DFT results

Compound	Symmetry	System	Functional	Result	lab value
tetragonal silver indium ditelluride	I-42d, tetragonal	temperature: 300	HSE	largest principal value of the lattice thermal conductivity tensor at room temperature (HSE06, phonon BTE) 2.40 W/(m·K); HSE06-BTE average κ_lat at room temperature with no isotope scattering 2.34 W/(m·K); relative weight of the four-phonon channel in the scattering of phonons that carry heat, from HSE06-based Boltzmann transport at room temperature 26.0 %; phonon mean free path at which the normalized cumulative κL reaches 0.5 (BTE with HSE06, T = 300 K) 181.6 nm; HSE06 lattice thermal conductivity in the a direction at room temperature from the phonon BTE 2.31 W/(m·K); κph,b (300 K, HSE06 BTE) 2.31 W/(m·K)	thermal conductivity = 2.05 W/(m K) (polycrystal, 295 K, laser flash)
rhombohedral ScAcO3	R-3c, rhombohedral	-	r2SCANh	total magnetic moment per atom 0.0 μB per atom	-
YTaRu3OsSn2	Pmm2	-	r²SCAN	shear elastic modulus 111 GPa; elastic modulus (E) 282 GPa	-
rhombohedral HgMg2	R-3m, rhombohedral	-	r²SCAN	total magnetic moment per atom 0.0 μB per atom	-